1. Cs3Cd2Cl7 [I4/mmm]: HSE06+D3 calculated lowest direct bandgap 4.43 eV, D_calc 3.92 g/cm^3, signed distance to the hull of all other phases (positive above) -1 meV atom⁻¹
2. Au/BeTe(2 ML)/GaP(110): PBEsol line-up and work functions (HSE06 valence edge cancels) Schottky barrier pinning factor (S) 0.33
3. fluorite thorium dioxide: DFT-r2SCAN net spin moment 0.00 μB/atom
4. BaPtSi3(110) surface [I4mm]: DFT-r2SCAN surface energy σ 0.81 J/m2
5. hexagonal close-packed ruthenium: DFT-PBE V/N 13.8 Å³/atom; vs expt.: volume 13.55 Å³/atom (diffraction)
6. CsCl-type LaZn [Pm-3m], (211) surface: DFT-PBE surface energy σ 0.89 J/m2
7. ZnTe co-doped with 10^19.3 cm⁻³ As and 10^18.8 cm⁻³ Cl and grown at 1000 °C with an anion share of 0.25: VASP (PBEsol) log₁₀ of the valence-band hole concentration in cm⁻³ 19.16, log10 of the solid solubility limit in atoms/cm³ 20.47, supersaturation Δμ 0.224 eV
8. CsPt2Ge2(001) surface [Fmmm]: DFT-PBE surface energy σ 0.22 J/m2